Simulation summary

formula & symmetry & system & functional & V/N [Å3/atom] & expt. \\
\hline
HgSn10As30 & R-3m, no. 166 & - & r2SCAN+rVV10 & 24.8 & - \\
Cs2HgBe11NiHf12Te12 & P1, no. 1 & - & r2SCAN+rVV10 & 24.0 & - \\
Li6MgTe4 & P-4m2 & - & DFT-r2SCAN & 24.9 & - \\
Sb2As2OSe2S3 & P2_1, no. 4 & - & r2SCAN+D4 & 24.7 & - \\
copper(II) pyrovanadate & P-1, no. 2 & - & r2SCAN+U & 12.2 & volume = 12.24 Å³/atom (diffraction) \\
Na2NbSe2 & R3m, no. 160 & - & r2SCAN+rVV10 & 23.4 & - \\
ordered Bi2Se2.5S0.5 & Cm, no. 8 & without spin polarization & r2SCAN+rVV10 & 29.7 & - \\
K7NaSn8O12 & R32, no. 155 & - & DFT-HSE06 & 21.2 & - \\
Fe7Ni8Si8 & F-43m, no. 216 & - & DFT-r2SCAN & 13.6 & - \\
Pd2PtGa & P4/mbm, no. 127 & - & DFT-r2SCAN & 14.8 & - \\
Zr8Si8Sb3AsTe4 & Cmm2, no. 35 & - & DFT-r2SCAN & 20.4 & - \\
Ti3WC4 & C2/m, no. 12 & - & DFT-r2SCAN & 10.1 & - \\
Bi3Sc2Al3O12 & Ia-3d, no. 230 & - & DFT-r2SCAN & 12.5 & - \\
CsTaTe3 & P6_3/mmc, no. 194 & - & r2SCAN+rVV10 & 35.6 & - \\
Nb8Mo2Co2Pt3 & Pm, no. 6 & - & DFT-r2SCAN & 16.1 & - \\
Ti8C2N5 & P4_12_12, no. 92 & - & DFT-r2SCAN & 10.3 & - \\
BeSnP2 & Pna21 & - & r2SCAN+rVV10 & 19.7 & - \\
ScZr2C2O2 & R-3m, no. 166 & - & DFT-r2SCAN & 12.3 & - \\
GdCuHg10Se4S8 & P1, no. 1 & - & r2SCANh & 26.5 & - \\
hexagonal yttrium oxide sulfide & - & - & r2SCAN+rVV10 & 16.3 & - \\
Sr3SbBr3 & I4_132, no. 214 & - & r2SCAN+rVV10 & 37.5 & - \\
AgAuPbSn4Bi & I-4 & - & DFT-PBEsol & 26.2 & - \\
B2SbAs & I-42d, no. 122 & - & HSE06+D3 & 15.1 & - \\
LaSi2 & P4332 & - & DFT-r2SCAN & 22.2 & - \\
ZrSnO3 & P21/c & - & DFT-r2SCAN & 15.9 & - \\
MoCrAl3Si & P4mm, no. 99 & - & DFT-r2SCAN & 14.6 & - \\
ScGa3Al2 & P4/mmm, no. 123 & - & DFT-r2SCAN & 16.8 & - \\
lithium amide & P2_12_12, no. 18 & - & vdW-DF3-opt2 & 7.6 & LiNH2 (I-4): volume = 8.15 Å³/atom (diffraction) \\
Ca3CdSe3S & Pm-3m, no. 221 & - & r2SCAN+rVV10 & 24.3 & - \\
BiMg8RhSn14O40 & P1, no. 1 & - & DFT-HSE06 & 12.9 & - \\
alpha-TiO & C2/m & - & DFT-r2SCAN & 10.7 & volume = 10.80 Å³/atom (diffraction) \\
Ti8Mo3N12 & C2/m, no. 12 & - & DFT-r2SCAN & 9.8 & - \\